First-principles data

When monoclinic CuAgB<sub>2</sub>S<sub>2</sub>Se<sub>2</sub> [C2] (biaxially strained by +1.6% in the (010) plane, cell otherwise fixed) is calculated with mBJ, the theoretical band gap is 2.27 eV.

We ran DD-RSH-CAM on Ag4HfTe3S [Cm] and found that its theoretical band gap is 2.24 eV.

We ran hybrid DFT (HSE06) on orthorhombic Na<sub>2</sub>MgZnB<sub>2</sub>N<sub>4</sub> [C222] and found that its theoretical band gap is 2.86 eV.

When GaAl3N4 [Amm2] (-1.5% biaxial strain in the (001) plane) is calculated with HLE17, the theoretical band gap is 3.92 eV. Measurements on GaAl3N4 (alloy, P63mc) find a band gap of 5.2 eV (film, doped, 295 K, photoluminescence).